formula  space group  system  method  remark  result  experimental value
In₂Te  R3̄m  external pressure of 8 GPa  r2SCAN+SOC  -  density of states within about 0.2 eV of the Fermi energy 0.300 states/eV per atom  -
ReFePt  P3m1  -  PBEsol  not the ground state  c12 141.6 GPa; c13 140.6 GPa; c33 530.3 GPa; c44 126.8 GPa; largest single-site spin moment (m_max) 1.481 μ_B; Hill-averaged Poisson ratio 0.264  -
Al₇P₄As₂Sb  R3m  -  PBEsol  -  V/N 22 Å^3/atom  -
Cs₂AuBr  P4/mmm  -  SevenNet-l3i5 (machine-learned potential)  -  c44 3.94 GPa; Hill-averaged Poisson ratio 0.328; speed of sound (longitudinal, polycrystalline) 1.966 km s⁻¹; polycrystalline transverse sound velocity 0.994 km s⁻¹; Debye characteristic temperature from elastic data 94.81 K  -
Sr₃PbSe₄  P4/mmm  biaxially strained by +1% in the (001) plane, cell otherwise fixed  SevenNet-0+D3(BJ) (machine-learned potential)  -  strain energy per atom 2.091 meV/atom; ⟨σ∥⟩ (tension positive) 1.088 GPa  -
BeGePAs  I2₁2₁2₁  -  TPSS  -  hole effective mass (harmonic mean over directions) 0.233 m0  -
Mg2V2O7  P-1  -0.8% uniaxial strain along [100]  PBEsol  -  static k value 13  unstrained Mg2V2O7 (P-1): static permittivity 10.5 (polycrystal, microwave dielectric measurement)
Cd₂Ge₂P₃Sb  C2  -  HSE06  -  computed band gap Eg 1.0 eV  -
ruthenium dioxide (RuO₂)  P4₂/mnm  -  HSE06  -  computed band gap Eg 0.0 eV  band gap 0 eV (rutile, metallic, no gap)
TiAl3  Pm-3m  at 12 GPa  HSE06  -  computed band gap Eg 0.0 eV  TiAl3 (phase not stated) at ambient pressure: band gap 0 eV (metallic, no gap)
Be₂Zn₂Se₃Te  R3m  -  sX-LDA  -  computed minimum direct energy gap 1.698 eV  -
ZrTiSb₂O  C2/m  -  SevenNet-0 (machine-learned potential)  doubtful: it relaxed to a cell whose proportions differ from the given one's by over 8%; without LO-TO splitting  highest phonon wavenumber at q = 0 (without LO–TO splitting) 530 cm⁻¹  -
Ga₃VO₇  R3m  (112̄0) biaxial strain, ε = +2%  HSE06  -  computed band gap Eg 5.0 eV  -
half-Heusler ScPdSb  F4̄3m  (001) biaxial strain, ε = +1%  LDA  -  strain energy per atom 2.144 meV/atom; ⟨σ∥⟩ (tension positive) 1.692 GPa  -
CrMn2Ga  Fm-3m  +1.2% biaxial strain in the (001) plane  LDA  -  net magnetic moment μ 0.9 μ_B/atom  -
GeHf3O8  P2/m  -  PET-OMAD-S (machine-learned potential)  -  arithmetic mean of the Voigt and Reuss shear moduli 103.7 GPa; E_Hill 268.2 GPa; Hill-averaged Poisson ratio 0.293; speed of sound (longitudinal, polycrystalline) 6.362 km s⁻¹; polycrystalline transverse sound velocity 3.441 km s⁻¹; Debye characteristic temperature from elastic data 504.6 K  -